DFT results

We ran GGA-PBEsol on Cd2SnS4 (I-4, no. 82) and found that its energy of formation is -0.50 eV/atom.
When La2Co2PbGe3Si2 (C2) is calculated with MACE-MPA-0 (machine-learned potential), the energy of formation is -0.48 eV/atom.
We ran r2SCAN+D4 on LaAt3 (Cmcm) and found that its energy of formation is -1.81 eV/atom.
We ran MS-PBEl on OsSbTe (P21/c, no. 14) (remark: doubtful: it includes the strain energy of another functional's geometry) and found that its energy of formation is -0.11 eV/atom.
When NbW4Mo (C2/m, no. 12) is calculated with GGA-PBEsol, the energy of formation is -0.06 eV/atom.
When Rb3TaS2Se2 (Fmm2, no. 42) is calculated with AM05 (remark: doubtful: it includes the strain energy of another functional's geometry), the energy of formation is -1.13 eV/atom.
We ran GGA-PBEsol on Zr2Ti4MoN7 (C2/m, no. 12) and found that its energy of formation is -1.67 eV/atom.
Measurements on Li2S (Fm-3m) find a formation enthalpy of -1.525 eV/atom (298 K). When Li2S (P63/mmc, no. 194) is calculated with r²SCAN, the energy of formation is -1.36 eV/atom.
When La2RhPdGe4 (Amm2, no. 38) is calculated with HSE (remark: doubtful: it includes the strain energy of another functional's geometry), the energy of formation is -0.99 eV/atom.
We ran r2SCAN+SOC on HfMoGe (Pnma, no. 62) (remark: doubtful: it includes the strain energy of another functional's geometry) and found that its energy of formation is -0.59 eV/atom.
We ran rev-vdW-DF2 on SrCa2Zn2 (Cmmm, no. 65) and found that its energy of formation is -0.22 eV/atom.
We ran GGA-PBEsol on Mo4Co3NiGe4 (Pm, no. 6) and found that its energy of formation is -0.23 eV/atom.